First-principles data

GFN1-xTB (tight binding) predicts that tetragonal ordered Ge₀.₉Si₀.₁ (I4̄m2) (remark: without LO-TO splitting) has a highest Γ-point phonon frequency of 311 1/cm. DFT (PBE) predicts that tetragonal HfZrTiGeO₈ (I4̄) (remark: doubtful: it includes the strain energy of another functional's geometry) has a heat of formation of -2.89 eV atom⁻¹. HSE06@PBE predicts that Ba3SrTe4 (Pm-3m) (-1% uniaxial strain along [110]) has a computed VBM–CBM gap of 2.14 eV. GW (G₀W₀@PBE) gives vacancy-ordered double perovskite Rb₂TeCl₆ a computed min. direct gap of 4.575 eV. SevenNet-l3i5 (machine-learned potential) gives KLiTa2O6 (Cmmm) a bulk elastic modulus of 136 GPa. DFT (PBEsol) predicts that α-BiB₃O₆ (C2) (uniaxial [001] strain of -0.8%) has a cell volume per atom of 11.5 Å3/atom. As measured, unstrained BiB3O6 (C2) has a volume of 11.13 Å³/atom (diffraction). DFT-LDA predicts that hexagonal Ni₃AgCuIn (P6̄m2) (2.5 GPa) has a density of states N(E) averaged over approximately EF ± 0.2 eV of 0.645 states/eV per atom. DFT (PBEsol) gives trigonal Te (P3221) (+0.8% uniaxial strain along [11-20]) a cell volume per atom of 31.8 Å3/atom. When unstrained Te (P3121) is measured, the volume is 33.94 Å³/atom (diffraction). DFT (PBEsol) predicts that orthorhombic BaSnTi₂O₆ (Amm2) has a cell volume per atom of 12.6 Å3/atom. DFT (PBEsol) gives orthorhombic GaB₂P₃ (Cmc2₁) (+1.2% (100) biaxial strain) a cell volume per atom of 14.5 Å3/atom. GW (G₀W₀@PBE) gives tetragonal ordered In₀.₂Ga₀.₈P (I4̄) a computed min. direct gap of 2.345 eV. SevenNet-0 (machine-learned potential) predicts that rhombohedral NaAg₄As₂ (R3̄m) has a bulk elastic modulus of 38 GPa. DFT (PBE) gives HfTiGe2Si2 (C2) (+2.4% biaxial strain in the (001) plane) a density of states N(E) averaged over approximately EF ± 0.2 eV of 0.345 states/eV per atom. r2SCAN meta-GGA gives rhombohedral Cu₂Sc₃GaO₈ (R3̄m) (-1.5% (112̄0) biaxial strain) a net magnetization of 0.14 Bohr magnetons per atom. AM05 gives orthorhombic ordered Mg₀.₅Zn₀.₅O (Pmn2₁) (-0.8% (001) biaxial strain) an E(ε) − E(0) of 0.757 meV/atom and an avg. in-plane stress (+ = tension) of -1.415 GPa. r2SCAN meta-GGA gives trigonal WCrN₂ (P3m1) (lattice fixed to that of WMoN₂) a net magnetization of 0.52 Bohr magnetons per atom. SevenNet-0 (machine-learned potential) predicts that HfTiN2 (P4/mmm) has a heat of formation of -1.79 eV atom⁻¹. GFN1-xTB (tight binding) gives rhombohedral Mo₆SnS₈ (R3̄) a cell volume per atom of 18.7 Å3/atom. When it is measured, the volume is 18.43 Å³/atom (diffraction). SevenNet-l3i5 (machine-learned potential) predicts that Cr3NiBi4 (P-3m1) has a bulk elastic modulus of 60 GPa. DFT (PBE) predicts that hexagonal K₆MnSe₄ (P6₃mc) (FM state) has a net magnetization of 0.45 Bohr magnetons per atom. TPSS gives RuPt (R-3m) (+1% biaxial strain in the (0001) plane, other dimensions held) a density of states N(E) averaged over approximately EF ± 0.2 eV of 1.432 states/eV per atom, a mean Fermi velocity ⟨vF⟩ of 4.323 10⁵ m/s, an E(ε) − E(0) of 6.237 meV/atom and an avg. in-plane stress (+ = tension) of 6.860 GPa. DFT (PBEsol) gives tetragonal Sn₃Zn₂O₅ (I4/mmm) a heat of formation of -1.08 eV atom⁻¹. PET-OMAD-S (machine-learned potential) predicts that ZrO2 (P42/nmc) (+1.6% uniaxial strain along [100], other dimensions held) has an E(ε) − E(0) of 3.103 meV/atom and a uniaxial stress (+ tensile, − compressive) of 5.550 GPa. DFT (PBE) gives cubic Li₃As (Fm3̄m) a bulk elastic modulus of 39 GPa.